First-principles data

compound  space group  theory  result  experiment
CuFeBr₄  I-4, No. 82  r2SCAN+U+rVV10  Br-site V_zz -19.9 ×10²¹ V/m²; EFG asymmetry (Br) 0.95; size of the Br NMR quadrupolar coupling C_Q 148 MHz; highest pure quadrupole resonance frequency of bromine 84.5 MHz  -
MgNiIn  Fddd, No. 70  r2SCAN  width of the energy range where the principal components of Re ε differ in sign 0.00 eV; mean ε2 over 800–2500 nm (interband only, no Drude term) 49  -
Nb₂V₄Mo₃  C2/m, No. 12  r2SCAN  C46 18.9 GPa  -
C10H14ClN3O2  Cc  r2SCAN+rVV10  mean C Bader volume 9.7 Å3; mean H Bader volume 4.5 Å3; mean O Bader volume 19.3 Å3; mean N Bader volume 13.4 Å3; mean Cl Bader volume 33.8 Å3  -
MnPd9Al2  P4/mmm  r2SCAN  magnetic moment at the Mn site 4.13 μB  -
sodium hexachloromolybdate(III)  P-31c, No. 163  r2SCAN+U+rVV10 shifted to the HSE06 gap  direct absorption onset at α = 1 μm⁻¹ 4.21 eV; calculated onset energy in excess of the band gap E_g 0.44 eV; direct absorption onset at α = 10 μm⁻¹ 5.33 eV; α_dir(589 nm) 0.00 per μm; maximum theoretical PV efficiency for a 0.5-micrometer-thick absorber (direct absorption only) 0.0 %  -
La₅Cu₆O₄S₇  Imma, No. 74  HSE06  calculated E_gap 0.00 eV  optical gap = 2.0 eV (orthorhombic layered oxysulfide, powder, 298 K, diffuse reflectance)
Sr₃Ga₃Ge₂NbO₁₄  P321, No. 150  r2SCAN  in-plane (ab) electron effective mass 1.9 m_e; electron effective mass along the c axis 0.47 m_e  -
La₂Ir₄Ga₃Ge  P-4m2, No. 115  r2SCAN  spectral reflectance R(λ) at 450 nm 51 %; spectral reflectance R(λ) at 550 nm 51 %; spectral reflectance R(λ) at 633 nm 56 %; spectral reflectance R(λ) at 650 nm 57 %  -
Zr₃SnP  Cmcm, No. 63  r2SCAN  orbital-resolved DOS at E_F for Zr 4d (eV⁻¹ per Zr atom) 0.86; orbital-resolved DOS at E_F for Sn 5s (eV⁻¹ per Sn atom) 0.016; orbital-resolved DOS at E_F for Sn 5p (eV⁻¹ per Sn atom) 0.13; orbital-resolved DOS at E_F for P 3p (eV⁻¹ per P atom) 0.067  -
RbRe₃Br₁₀  C2/m, No. 12  r2SCAN+rVV10  C44 10.9 GPa; C55 6.1 GPa; C66 7.2 GPa; C15 -4.9 GPa; C25 5.0 GPa; C35 1.7 GPa  -
RhO(OH)  Pmn21  r2SCAN shifted to the HSE06 gap  refractive index n (λ → ∞) 2.65; ε_∞ 7.03; index of refraction at 589 nm 2.85; birefringence Δn at long wavelengths 0.120; optical birefringence at 589 nm 0.172; V_d 9.8  -
Cs₃La₂BiSe₆  C2/m, No. 12  r2SCAN shifted to the HSE06 gap with spin–orbit coupling  refractive index along c* at a wavelength of 589 nm 2.60; index of refraction for b-polarized light (589 nm) 2.83; a-axis refractive index at 589 nm 2.84  -
La2PtZn  P21/m  r2SCAN  E_f -0.79 eV per atom  -
inverse weberite MnVF₅·2H₂O  -  r2SCAN+U  size of the V NMR quadrupolar coupling C_Q 11.8 MHz; highest pure quadrupole resonance frequency of vanadium 2.54 MHz; O-site V_zz -15.9 ×10²¹ V/m²; EFG asymmetry (O) 0.61; size of the O NMR quadrupolar coupling C_Q 9.86 MHz; highest pure quadrupole resonance frequency of oxygen 2.78 MHz  -
AgOs2F12  P-1  HSE06  calculated direct gap E_g^dir 0.66 eV  -